With PET-OMat-S (machine-learned potential), we obtain for orthorhombic In2Al2NAs3 (Pmm2) a volume of 22.3 Å³/atom.
Calculations on orthorhombic B2NP (Pmc2_1) with r2SCAN yield a volume of 8.7 Å³/atom.
Calculations on Ta2NbSi2 (P4/mbm) with r2SCAN yield a volume of 15.7 Å³/atom.
Calculations on trigonal Pd7Cu4Ga (P-3m1) with r2SCAN+rVV10 yield a volume of 13.5 Å³/atom.
With MACE-MPA-0 (machine-learned potential), we obtain for hexagonal VAl5 (P6_322) a volume of 15.0 Å³/atom.
With MACE-MPA-0 (machine-learned potential), we obtain for trigonal KCrOsO6 (P312) (remark: not the ground state) a volume of 15.7 Å³/atom.
Calculations on tetragonal Nb2CrCo (P4/mmm) with HISS yield a volume of 14.2 Å³/atom.
With PET-OMat-S (machine-learned potential), we obtain for Hf2S (P-3m1) a volume of 19.4 Å³/atom.
With PET-MAD-S 1.6+D3(BJ) (machine-learned potential), we obtain for monoclinic Sb6S4Te5 (Cm) a volume of 29.4 Å³/atom.
Calculations on Ca2H3Br (P-3m1) with PET-OMat-S (machine-learned potential) yield a volume of 15.3 Å³/atom.
With SevenNet-0 (machine-learned potential), we obtain for orthorhombic MnV2Co6Ge3 (Immm) a volume of 12.0 Å³/atom.
With PET-OMAD-S (machine-learned potential), we obtain for Cs2Li2CdHgSe4 (C222) a volume of 27.4 Å³/atom.
Calculations on monoclinic Y2GaGe2 (C2/m) with HSE06 yield a volume of 21.5 Å³/atom.
With r2SCAN, we obtain for TaTi3Nb10Pd2 (Pmmm) a volume of 17.2 Å³/atom.
With PET-OMAD-S (machine-learned potential), we obtain for MgY8S4 (I4/m) a volume of 25.0 Å³/atom.
Calculations on monoclinic Hf3Ni2Si2Ge2 (Cm) with HSE06 yield a volume of 15.5 Å³/atom.
With r2SCAN, we obtain for orthorhombic Mn2VCo4Ga (Amm2) (remark: doubtful) a volume of 11.8 Å³/atom.
Calculations on Pt3Cu2 (P4/m) with MACE-MPA-0 (machine-learned potential) yield a volume of 14.2 Å³/atom.
Calculations on tetragonal VHfTaC3 (I4mm) with r2SCAN+rVV10 yield a volume of 10.9 Å³/atom.
Calculations on orthorhombic LiO3 (lithium ozonide) (Imm2) with PBEsol yield a volume of 9.4 Å³/atom. In the lab, LiO3 (Imm2) shows a volume of 9.78 Å³/atom (diffraction).
With PET-OMat-S (machine-learned potential), we obtain for tetragonal Ti4MoN4 (I4/m) a volume of 10.5 Å³/atom.
Calculations on monoclinic VCr6 (C2/m) with MACE-MPA-0 (machine-learned potential) yield a volume of 12.0 Å³/atom.
Calculations on triclinic Ag4TeSeS6 (P1) with PET-MAD-S 1.6 (machine-learned potential) yield a volume of 23.4 Å³/atom.
Calculations on orthorhombic LuCuCoP2 (F222) with PBEsol yield a volume of 13.5 Å³/atom.